formula & space group & system & method & result & expt. \\
\hline
rhombohedral Cd$_5$MgS$_2$Se$_4$ & R3 & In$_{Cd}$ center (next to 1 S and 3 Se), 1 out of 10 & PET-OMat-S (machine-learned potential) & substitution energy 0.6 eV & - \\
monoclinic PbSnAgYS$_4$ & P2/m & - & PBEsol & volume per atom 23 Å³ per atom & - \\
orthorhombic dicobalt carbide & Pnnm & - & SevenNet-0 (machine-learned potential) & volume per atom 9 Å³ per atom & volume 9.38 Å³/atom (diffraction) \\
hexagonal AlPd$_2$Sr & P6$_3$/mmc & neutral Pd$_{Al}$ center, calculated in a cell of 32 atoms & HSE06 & density of states within about 0.4 eV of the Fermi energy 0.326 states/eV per atom & - \\